DFT results

ordered Sn0.25Si0.75C in P-43m, Ga incorporated on the Sn sublattice (GaSn), on 1 of 8 sublattice sites by r²SCAN+D3(BJ) (remark: doubtful: the moment doesn't fit the electron count, so bands are partly filled on this k-mesh) => computed widest gap near the Fermi level 2.027 eV, computed gap between filled and empty levels 0.000 eV
MgZn2S3 in P3m1 by HSEsol => computed widest gap near the Fermi level 3.473 eV, computed gap between filled and empty levels 3.473 eV
W2MoS6, sheet by HSE03 => computed widest gap near the Fermi level 2.082 eV, computed gap between filled and empty levels 2.082 eV
K3TaO8 in I-42m by SCAN => computed widest gap near the Fermi level 3.883 eV, computed gap between filled and empty levels 3.883 eV
Al2PAs in R3m, Zn substituting for Al (next to 4 As), 1 in 16 by PBEsol+D3 (remark: doubtful: the moment doesn't fit the electron count, so bands are partly filled on this k-mesh) => computed widest gap near the Fermi level 0.968 eV, computed gap between filled and empty levels 0.000 eV
Zn4SeTe3 in Amm2 by HSE06@PBE => computed widest gap near the Fermi level 1.531 eV, computed gap between filled and empty levels 1.531 eV
orthorhombic perovskite sodium magnesium trifluoride, neutral O interstitial (O_i), supercell of 40 atoms by r2SCAN => computed widest gap near the Fermi level 4.413 eV, computed gap between filled and empty levels 4.413 eV
Cd2HgZnS4 in P3m1 by PBEsol => computed widest gap near the Fermi level 0.518 eV, computed gap between filled and empty levels 0.518 eV
Zr2N2S in P63/mmc, Sb substituting for S, 1 in 8 by mBJ (remark: doubtful: the moment doesn't fit the electron count, so bands are partly filled on this k-mesh) => computed widest gap near the Fermi level 0.476 eV, computed gap between filled and empty levels 0.000 eV; vs observed: Zr2N2S (P63/mmc): optical gap = 2.9 eV (film, nanostructure, 99 nm, ellipsometry)
GeSi5 in P-3m1, P substituting for Ge, 1 in 8 by r²SCANh => computed widest gap near the Fermi level 0.489 eV, computed gap between filled and empty levels 0.000 eV
Sc5AlN6 in P2/m, Mg substituting for Sc (site 3 of 3), 10% Mg by PBEsol => computed widest gap near the Fermi level 0.278 eV, computed gap between filled and empty levels 0.000 eV
ordered Sn0.5Si0.5O2 in Cmmm, neutral O vacancy (VO) (4-fold site), supercell of 24 atoms by PBE0 => computed widest gap near the Fermi level 4.093 eV, computed gap between filled and empty levels 4.093 eV
calcium selenate in I4_1/a by revPBE+D3(BJ) => computed widest gap near the Fermi level 3.614 eV, computed gap between filled and empty levels 3.614 eV
ordered Sn0.125Si0.875C in Pm, neutral Si vacancy (VSi) (site 7 of 7), supercell of 32 atoms by WC => computed widest gap near the Fermi level 0.378 eV, computed gap between filled and empty levels 0.126 eV
ilmenite sodium metaantimonate in R-3, neutral Sb vacancy (VSb), supercell of 40 atoms by HSE06 => computed widest gap near the Fermi level 1.283 eV, computed gap between filled and empty levels 1.262 eV, net spin moment of the cell 5 μB, largest spin moment on one atom 0.678 μB; vs observed: undoped NaSbO3 (ilmenite, R-3): band gap = 3.6 eV
CsIO3 in R3m, P substituting for O, 1 in 27 by HSE06 (remark: doubtful) => computed widest gap near the Fermi level 1.689 eV; vs observed: undoped CsIO3 (R3m): band gap = 4.2 eV (powder)